Simulation summary

Pt-Ni-Al compound PtNiAl<sub>2</sub> (Cm) by PBEsol → formation energy per atom -0.8 eV per atom
CaMgLuWO6 (Cm), on the lattice of CaMgScWO6 by r2SCAN (remark: without LO-TO splitting) → highest Γ-point phonon frequency 837 1/cm
V<sub>4</sub>As<sub>2</sub>CN (P-3m1) by LDA → V/N 11 Å³/atom
rock-salt boron nitride by B1WC → V/N 5 Å³/atom; vs experiment: BN (F-43m): volume = 5.91 Å³/atom (diffraction)
Ga<sub>4</sub>NP<sub>3</sub> (Amm2) by SCAN+rVV10 (remark: doubtful: it includes the strain energy of another functional's geometry) → formation energy per atom -0.3 eV per atom
chromium germanide (Cr<sub>7</sub>Ge) (Pm-3), (001) biaxial strain, ε = -0.5% by PET-OMat-S (machine-learned potential) → frequency of the lowest Γ-point optical mode (negative values denote imaginary frequencies) 152.2 1/cm
V2AuCu (P4/mmm) by r2SCAN → V/N 14 Å³/atom
strontium selenide (SrSe<sub>3</sub>) (P-42<sub>1</sub>m) by TASK → electron band mass 0.71 m0
barium strontium manganese oxide (Ba<sub>2</sub>SrMn<sub>2</sub>O<sub>8</sub>) (R-3m) by HSE12 → computed energy gap 4.0 eV
Fe2PbO4 (Fd-3m) by HSE06 (remark: not the ground state; without LO-TO splitting) → highest Γ-point phonon frequency 641 1/cm
chalcopyrite cadmium tin arsenide, (100) biaxial strain, ε = -1.5% by LDA (remark: without LO-TO splitting) → highest Γ-point phonon frequency 236 1/cm
rubidium scandium telluride (RbScTe<sub>2</sub>) (P6<sub>3</sub>/mmc), (0001) biaxial strain, ε = +0.8% by LDA → E<sub>strain</sub> 0.586 meV/atom, direction-averaged in-plane stress σ<sub>ip</sub> (positive for tension) 0.523 GPa
La-Pt-Zn-Al compound LaPtZnAl<sub>2</sub> (I4mm), lattice parameters set to SrPtZnAl<sub>2</sub> values by vdW-DF-C09 → density of states within about 0.2 eV of the Fermi energy 0.587 states/eV per atom
Cu2GeTe3 (Imm2), +2% biaxial strain in the (010) plane by PBEsol → frequency of the lowest Γ-point optical mode (negative values denote imaginary frequencies) 48.49 1/cm
silver cadmium lead oxide (Ag<sub>2</sub>CdPbO<sub>4</sub>) (I-42m) by r2SCAN → density of states within about 0.2 eV of the Fermi energy 0.293 states/eV per atom
ThLiNSe (R-3m) by MGGAC → computed lowest direct bandgap 2.493 eV